Calculated properties

Q: What does DFT (PBEsol) give for Zn3Zr2Hf in P4/mmm, no. 123?
A: The average volume per atom is 18 A^3/atom.

Task: estimate the PET-OMat-S (machine-learned potential) result for GaAu in Pnma, no. 62 (remark: doubtful: it relaxed to a cell whose proportions differ from the given one's by over 8%).
Answer: average volume per atom 18 A^3/atom
In the lab, it shows a volume of 17.14 Å³/atom (diffraction).

Q: What does DFT (PBEsol) give for WMoZr2Si2 in C2/m, no. 12?
A: The average volume per atom is 17 A^3/atom.

Q: What does r2SCAN+rVV10 give for L21 SnCo2Mn?
A: The average volume per atom is 13 A^3/atom.
Experiment gives SnCo2Mn (Fm-3m) a volume of 13.57 Å³/atom (diffraction).

Q: What does MACE-MPA-0 (machine-learned potential) give for UAs in Fm-3m?
A: The average volume per atom is 24 A^3/atom.
As measured, it has a volume of 23.96 Å³/atom (diffraction).

Q: What does DFT (PBEsol) give for AgCaF4 in I41/a, no. 88?
A: The average volume per atom is 14 A^3/atom.

Q: What does r2SCAN meta-GGA give for Al6Ni2Co3Rh in C2/m, no. 12 (remark: doubtful)?
A: The average volume per atom is 12 A^3/atom.

Task: estimate the DFT (PBEsol) result for Be2SnSiP4 in I-4.
Answer: average volume per atom 18 A^3/atom

Task: estimate the DFT (PBEsol) result for Ni2PtCo3 in P3m1, no. 156.
Answer: average volume per atom 11 A^3/atom

Q: What does r2SCAN meta-GGA give for CoY3 in Pnma, no. 62?
A: The average volume per atom is 26 A^3/atom.

Q: What does vdW-DF3-opt2 give for Zr4CoNi3Bi4 in P-43m?
A: The average volume per atom is 20 A^3/atom.

Q: What does r2SCAN meta-GGA give for In2MgSe4 in I-42m, no. 121?
A: The average volume per atom is 29 A^3/atom.